Simulation summary

GeSiN2O (space group Cm), neutral Si vacancy, 30-atom cell; DFT (LDA); total spin magnetic moment of the cell: 4 Bohr magnetons; max. atomic spin moment m_s: 0.586 Bohr magnetons
FePd (space group R-3m), Co substituting for Fe, 1 in 16; DFT (PBE); DOS within ~0.4 eV of E_F: 0.959 states/eV per atom; DOS spin polarization near E_F: -66.41 %; total spin magnetic moment of the cell: 50.67 Bohr magnetons; max. atomic spin moment m_s: 2.990 Bohr magnetons
Hf3Ti3Cr2N8 (space group Immm, orthorhombic); PET-OMat-S (machine-learned potential); G_H: 127.0 GPa; Young's modulus E in the Hill approximation: 325.4 GPa; maximum zone-centre vibrational frequency of the computational cell: 620.8 cm^-1; energy relative to the composition-weighted average of Ti3CrN4 and Hf3CrN4 in their P4/mmm forms: 12.49 meV per atom; ν_VRH: 0.281; aggregate compressional wave velocity V_P: 6.815 km/s
L10 NiCu(110) surface, d_slab = 7.0 Å; WC; WF: 4.84 eV
ordered MoS0.5Se1.5 (space group C2/m, monoclinic), isolated sheet, 2L; r2SCAN+rVV10; ionisation energy: 5.07 eV
h-GaTe, isolated sheet, 2L; PBE+D3; calculated bandgap energy: 0.81 eV [experiment: GaTe (P63/mmc): smallest direct gap 1.45 eV (film, optical transmission)]
η2-AlCu (space group C2/m, monoclinic), silicon-on-aluminum substitution (next to 5 Al and 6 Cu), 1 of 15 replaced; DFT (PBE); a-axis lattice constant: 12.11 Å; cell length b: 4.100 Å; lattice parameter c: 6.917 Å; average bond length at the dopant site (11 nearest neighbors): 2.718 Å; volume change per atom: -0.286 %
ordered Sn0.25Ge0.375Si0.375 (space group R3m, rhombohedral), gallium-on-germanium substitution (next to 1 Si and 3 Sn), 16.7% Ga doping; DFT (PBEsol); DOS within ~0.4 eV of E_F: 0.137 states/eV per atom
CsPbBr3 (space group Pnma), (010) surface, 4.5 Å film; DFT (LDA); specific surface energy: 0.19 J m-2
B1 BaSe(001) surface, d_slab = 16.4 Å; DFT (PBEsol); specific surface energy: 0.33 J m-2
GeSi2N4(010) surface (space group P21/m, monoclinic), d_slab = 7.4 Å; r2SCAN+D3(BJ); ionisation energy: 6.08 eV
orthorhombic PtSi (space group Pnma), (001) surface, 6.0 Å film; DFT (PBE); DOS within ~0.2 eV of E_F: 0.530 states/eV per atom
ordered Ta0.5Nb0.5P (space group P-6m2, hexagonal), molybdenum-on-tantalum substitution, 1 of 9 replaced; DFT (PBEsol); DOS within ~0.4 eV of E_F: 0.221 states/eV per atom
ordered Sn0.2Si0.1Ge0.7 (space group Cm, monoclinic); DFT (r2SCAN); D_calc: 5.186 g/cm³; average nearest-neighbour interatomic distance: 2.476 Å; a-axis lattice constant: 13.67 Å; cell length b: 4.119 Å; lattice parameter c: 10.10 Å; conventional unit cell angle β: 119.4 degrees
ZnTiO3 (space group C2/m); DFT (PBE); D_calc: 4.584 g/cm³; average nearest-neighbour interatomic distance: 1.941 Å; a-axis lattice constant: 12.17 Å; cell length b: 3.046 Å; lattice parameter c: 6.555 Å; conventional unit cell angle β: 105.9 degrees [experiment: ZnTiO3 (R-3): density 5.16 g/cm³]
Sr3HfNb2O9 (space group Cmmm, orthorhombic); rSCAN; DOS within ~0.4 eV of E_F: 0.192 states/eV per atom
B2NP(11-20) surface (space group R3m, rhombohedral), d_slab = 8.7 Å; DFT (PBEsol); average nearest-neighbour interatomic distance: 1.632 Å; slab thickness d between the centres of the outermost atoms: 8.110 Å; minimum nearest-neighbour distance: 1.483 Å
L10 MnGa(110) surface, d_slab = 11.5 Å; DFT (PBE); WF: 4.55 eV
Cd2PI (space group P3m1, trigonal); DFT (PBEsol); E_f: -0.26 eV/atom
SnGeSb2Te5(010) surface (space group Cm, monoclinic), d_slab = 6.1 Å; DFT (PBEsol); EA: 3.77 eV
BaSrTiSnO6 (space group I-4, tetragonal); DFT (PBEsol) (remark: doubtful: the cell and its end members may not have kept one structure); energy relative to the composition-weighted average of Sr2TiSnO6 and Ba2TiSnO6 in their I4/m forms: 9.008 meV per atom
ordered CdTe0.25Se0.75 (space group P-43m, cubic); DFT (PBEsol); energy relative to the composition-weighted average of CdTe and CdSe in their F-43m forms: 10.59 meV per atom
PdMg3 (space group Pm-3m, cubic); DFT (PBE); DOS within ~0.2 eV of E_F: 0.322 states/eV per atom
Fe4Ni, (001) surface slab, thickness: approx. 7 Å; DFT (PBE); calculated bandgap energy: 0.00 eV
ordered Si0.25Ge0.75(010) surface (space group Imm2, orthorhombic), slab thickness 13.1 Å, H-passivated; hybrid DFT (HSE06); EA: 3.60 eV
ScAg, (110) surface slab, ~10 Å thick, outermost Sc replaced by Mg; DFT (PBEsol); WF: 3.87 eV
H4PF (space group P63mc, hexagonal), sulfur-on-fluorine substitution, 1 of 6 replaced; PBEsol0; calculated widest band gap in the vicinity of the Fermi level: 4.426 eV; calculated HOMO-LUMO energy gap ΔE_HL: 1.327 eV; total spin magnetic moment of the cell: 1 Bohr magnetons; max. atomic spin moment m_s: 0.529 Bohr magnetons
Sn2GeSe6 (space group C2/m); r2SCAN+D3(BJ); average electron effective mass: 0.33 m₀
TaVO5(010) surface (space group P21/m, monoclinic), d_slab = 5.6 Å; LDA+U; EA: 4.85 eV
Y2Sc2InN5 (space group I4mm, tetragonal); DFT (PBEsol); calculated bandgap energy: 0.23 eV
TiCrCN (space group R3m, rhombohedral); DFT (r2SCAN) (remark: not the ground state); net spin moment: 0.59 μ_B/atom
Cs2Pb2ICl3Br2 (space group Fmmm); DFT (PBEsol); E_f: -1.44 eV/atom